Calculated properties

| compound | symmetry | system | experiment | theory | remark | result |
|---|---|---|---|---|---|---|
| InAlN2 | Pna21 | -1% uniaxial strain along [010] | - | MACE-MPA-0 (machine-learned potential) | - | volume 12.9 Å³ per atom |
| rhombohedral GaAlAsSb | R3m, no. 160 | +2% [0001] uniaxial strain | - | GGA-PBEsol | - | theoretical smallest direct gap 0.268 eV |
| tetragonal PtSb$_2$ | I4/mmm, no. 139 | - | - | GGA-PBEsol | - | density of states within about 0.2 eV of the Fermi level 0.433 states/eV per atom; mean Fermi velocity 7.531 10⁵ m/s |
| rhombohedral NaLiTa$_2$S$_6$ | R32, no. 155 | at a pressure of 15 GPa | - | GGA-PBEsol | - | lattice constant a 6.299 Å; lattice constant c 14.97 Å; density 5.658 g/cm³; mean distance to the nearest neighbour 2.309 Å; shortest distance from Ta to its first shell of neighbours 2.321 Å; longest distance from Ta to its first shell of neighbours 2.363 Å |
| 24R-SiC | - | +2.4% shear, axes [0001] and [1$\bar{1}$00] | unstrained SiC (24-layer polytype, R3m): band gap 2.73 eV (optical) | LDA | - | theoretical band gap 1.49 eV |
| cubic NiCoSi | F$\bar{4}$3m, no. 216 | - | - | revPBE | - | mean Fermi velocity 2.611 10⁵ m/s |
| orthorhombic AlAs | Cmcm, no. 63 | - | - | GGA-PBEsol | - | density of states within about 0.4 eV of the Fermi level 0.355 states/eV per atom; energy relative to the zinc blende structure 201.3 meV/atom |
| CsCl-type RbF | - | - | RbF (B1, Fm-3m): formation enthalpy -557.7 kJ/mol (298.15 K) | SevenNet-0 (machine-learned potential) | - | formation energy -2.55 eV per atom |
| rhombohedral InScO$_3$ | R3c, no. 161 | - | - | GGA-PBEsol | - | formation energy -2.62 eV per atom |
| orthorhombic TiIr$_2$NbO$_8$ | Cmmm, no. 65 | at a pressure of 12 GPa | - | GGA-PBE | - | volume 10.7 Å³ per atom |
| ScI3O9 | P63 | - | size of the birefringence 0.219 (at 546 nm) | GGA-PBEsol | - | lowest optical phonon at the zone centre (negative if imaginary) 51.46 cm⁻¹; mean electronic relative permittivity 4.331; long-wavelength refractive index (mean over directions) 2.081; birefringence (extraordinary less ordinary index) -0.150 |
| monoclinic K$_4$V$_2$O$_7$ | C2/m, no. 12 | - | - | PBE+U | - | formation energy -2.38 eV per atom |
| Sc2LaAlO6 | R3 | - | - | GGA-PBEsol | doubtful: it includes the strain energy of another functional's geometry | formation energy -3.36 eV per atom |
| hexagonal CeCuSn | P6$_3$mc, no. 186 | - | - | r²SCAN | - | density of states within about 0.2 eV of the Fermi level 1.531 states/eV per atom; spin polarisation near the Fermi level 95.80 %; largest spin moment on one atom 0.868 μB |
| monoclinic Zn$_6$SeTe$_5$ | Cm, no. 8 | - | - | GGA-PBEsol | - | bulk modulus 53 GPa |
| Si5C3Ge2 | I-4m2 | +3.6% uniaxial strain along [001], other dimensions held | - | r²SCAN | - | density of states within about 0.2 eV of the Fermi level 0.221 states/eV per atom |
| trigonal CdHg$_2$SeTe$_2$ | P3m1, no. 156 | +5.4% shear, axes [1$\bar{1}$00] and [11$\bar{2}$0] | - | r²SCAN | - | energy relative to the unstrained cell 4.491 meV/atom; shear stress 0.845 GPa |
| trigonal BaSrHgAs$_2$ | P3m1, no. 156 | +4.5% axial strain along [1$\bar{1}$00] at fixed cross-section | - | PET-MAD-S 1.6 (machine-learned potential) | - | energy relative to the unstrained cell 12.23 meV/atom; uniaxial stress, positive in tension 2.649 GPa |
| Nb5Al2C3 | R-3m | - | - | SevenNet-l3i5 (machine-learned potential) | - | bulk modulus 184 GPa |
| rock salt RbCl | - | at a pressure of 6 GPa | RbCl (Fm-3m) at ambient pressure: volume 35.63 Å³/atom (diffraction) | GGA-PBE | - | volume 29.9 Å³ per atom |
| monoclinic SnSiO$_4$ | P2$_1$, no. 4 | biaxially strained by -1.5% in the (010) plane, cell otherwise fixed | - | PBE0@PBE | doubtful: the step to a band edge, which was taken from another method's bands, may not hold here | theoretical band gap 4.96 eV |
| Ba2MnCoO6 | P4/mmm | - | - | r²SCAN | - | density of states within about 0.2 eV of the Fermi level 0.494 states/eV per atom; spin polarisation near the Fermi level -56.69 %; largest spin moment on one atom 2.807 μB |
| TaCo | Pm-3m | - | - | r²SCAN | not the ground state | net magnetic moment 0.92 μB per atom |
| LiAgH2O2 | Pma2 | - | - | SevenNet-0 (machine-learned potential) | doubtful: it relaxed to a cell whose proportions differ from the given one's by over 8% | volume 10.4 Å³ per atom |
| cubic Pt$_7$Li | Fm$\bar{3}$m, no. 225 | cell parameters taken from Pt$_7$Cu | - | r2SCAN+SOC | - | density of states within about 0.2 eV of the Fermi level 1.104 states/eV per atom |
| monoclinic CoNiSi$_2$ | P2$_1$, no. 4 | -3.6% axial strain along [100] at fixed cross-section | - | GGA-PBEsol | - | density of states within about 0.2 eV of the Fermi level 0.379 states/eV per atom; energy relative to the unstrained cell 17.22 meV/atom; uniaxial stress, positive in tension -14.91 GPa |
| MgZn3O4 | P3m1 | -1% uniaxial strain along [0001] | - | rigid-ion Morse (force field) | - | energy relative to the unstrained cell 0.283 meV/atom; uniaxial stress, positive in tension -0.745 GPa |
| γ-TiH | P42/mmc | +1.5% biaxial strain in the (001) plane | - | GGA-PBE | - | density of states within about 0.2 eV of the Fermi level 0.599 states/eV per atom; mean Fermi velocity 2.455 10⁵ m/s; energy relative to the unstrained cell 2.487 meV/atom; mean in-plane stress, positive in tension 2.661 GPa |
| tetragonal CoCu$_2$ | I4/mmm, no. 139 | under biaxial strain of +2% in the (110) plane | - | vdW-DF-cx | - | density of states within about 0.2 eV of the Fermi level 0.821 states/eV per atom; mean Fermi velocity 3.512 10⁵ m/s; spin polarisation near the Fermi level -61.01 %; largest spin moment on one atom 1.548 μB; energy relative to the unstrained cell 3.357 meV/atom; mean in-plane stress, positive in tension 2.324 GPa |
| GeZrO3 | Pnma | - | - | GGA-PBEsol | - | volume 12.4 Å³ per atom |
| HfSiO4 | I-4m2 | - | HfSiO4 (I41/amd): formation enthalpy -2050 kJ/mol, or -3.542 eV/atom (powder, 298 K, drop solution calorimetry) | r²SCAN | doubtful: it includes the strain energy of another functional's geometry | formation energy -3.21 eV per atom |
| L10 NiZn | P4/mmm, no. 123 | biaxially strained by -2.4% in the (001) plane, cell otherwise fixed | - | PET-OMAD-S (machine-learned potential) | - | energy relative to the unstrained cell 15.07 meV/atom; mean in-plane stress, positive in tension -9.223 GPa |